DFT results

## monoclinic MoVTaO<sub>8</sub> (space group Cm)
r2SCAN results
calculated band gap: 1.33 eV

## platinum
RPBE results
calculated band gap: 0.00 eV
measured: band gap = 0 eV (a metal, no gap)

## monoclinic SnTi<sub>3</sub>O<sub>8</sub> (space group C2/m)
GFN1-xTB (tight binding) results
calculated band gap: 1.53 eV

## orthorhombic CuScOTe (space group Pmm2), (001) biaxial strain, ε = +2%
HSE06 results
calculated band gap: 0.48 eV